First-principles data

Formula, Space group, System, Functional, Remark, Result, experimental value
HfTiN2, P4/mmm, -, DFT-PBE, doubtful: it includes the strain energy of another functional's geometry, formation energy from the elements -1.70 eV atom⁻¹, -
chalcopyrite CuInSe2, I-42d, -, DFT-PBEsol, -, formation energy from the elements -0.41 eV atom⁻¹, formation enthalpy = -200 kJ/mol
K1 Li4 O5 Ta1, #2, -, DFT (LDA), doubtful, electron effective mass 3.89 m₀, -
Ti9WGe6, Amm2, "Sb substituting for Ge (site 2 of 4), 1 in 12", DFT-r2SCAN, -, average DOS within approximately ±0.4 eV of the Fermi level 0.748 states/eV per atom, -
Mo1 Se1 Te1, -, atomically thin sheet, DFT-PBEsol, doubtful, E_vac − E_VBM 5.54 eV, -
Ga2SbAs, P3m1, "neutral As vacancy (site 1 of 3), 36-atom cell, from the pure elements", WC, doubtful: it includes the strain energy of another functional's geometry, E_form 3.04 eV, -
Co2 Ni1 Si6, #139, "(100) surface plane, film thickness 3.8 Å", DFT (LDA), doubtful, average DOS within approximately ±0.2 eV of the Fermi level 0.525 states/eV per atom, -
β-iron monoboride, -, -, DFT-PBEsol, -, average DOS within approximately ±0.2 eV of the Fermi level 0.785 states/eV per atom; spin polarization ratio near the Fermi energy -76.30 %; highest spin moment of any atom 1.177 μ_B, "ordered moment = 1.1 μB (for Fe, 4 K, magnetisation)"
Al9 Ta2 Ti1, #12, -, r²SCAN+rVV10, -, average DOS within approximately ±0.4 eV of the Fermi level 0.249 states/eV per atom, -
B3Al2As5, C2, -, PET-MAD-S 1.6 (machine-learned potential), -, volume per atom 17.0 Å3/atom, -
delafossite copper indium oxide, #166, -, DFT-PBEsol, -, a-axis length 3.309 Å; unit-cell edge length c 17.26 Å, "a = 3.292, c = 17.388 Å (delafossite)"
C1 Ge6 Si1, #156, "point defect Ga_Ge (site 3 of 6), 1 out of 24", DFT-r2SCAN, -, average DOS within approximately ±0.4 eV of the Fermi level 0.103 states/eV per atom, -
Ge1 Si1, #15, "(100) surface plane, H-passivated thin film, t = 9.6 Å", DFT-r2SCAN, -, electron affinity 3.46 eV, -
Mn3 Pt1, #194, "(0001) surface plane, film thickness 4.0 Å", DFT (LDA), doubtful, mean distance to the closest neighbouring atom 2.291 Å; height difference between the highest and lowest nuclei in the film 1.962 Å; shortest interatomic distance 2.223 Å, -
1T-hafnium disulfide, #164, -, DFT-HSE06, -, theoretical band gap Eg 1.64 eV, band gap = 1.96 eV (1T octahedral layered)
CuAgAl2Se4, I-4, -, DFT-PBEsol, -, theoretical widest gap in the density of states around EF 0.921 eV; theoretical HOMO-LUMO energy gap ΔEHL 0.921 eV, -
δ-tungsten mononitride, -, "(11-20) surface plane, film thickness 9.9 Å", PBE+rVV10L, doubtful: it includes the strain energy of another functional's geometry, surface energy γ 2.14 J/m², -
NbIrGe, Pnma, -, PET-OMat-S (machine-learned potential), -, formation energy from the elements -0.51 eV atom⁻¹, -
Nb1 Ti3 Zr2, #187, -, DFT-r2SCAN, -, calculated density 6.063 g/cm³; mean distance to the closest neighbouring atom 2.806 Å; a-axis length 4.781 Å; unit-cell edge length c 5.796 Å; avg. distance from Ti to its 11 NNs 3.015 Å; avg. distance from Nb to its 11 NNs 3.070 Å, -
Cd2 Mg1 Se1 Te2, #156, "neutral point defect V_Mg, pure-element reservoirs, 24-atom supercell", PBE+D3, doubtful: it includes the strain energy of another functional's geometry, E_form 4.10 eV, -
Ga1 In1 O6 Sc2, #164, -, DFT-PBE, doubtful: it includes the strain energy of another functional's geometry, formation energy from the elements -2.48 eV atom⁻¹, -
β-indium monoselenide, -, "atomically thin sheet, N = 2 layers", DFT-HSE06, -, theoretical band gap Eg 1.76 eV, "bulk InSe (P63/mmc): band gap = 1.27 eV (300 K, optical absorption)"
Cl1 Mn1 P1 Zn1, #160, -, DFT (LDA), not the ground state; doubtful: it includes the strain energy of another functional's geometry, formation energy from the elements -0.13 eV atom⁻¹, -
Hg1 Se4 Te1 Zn4, #44, -, SevenNet-l3i5 (machine-learned potential), -, bulk modulus B0 51 GPa, -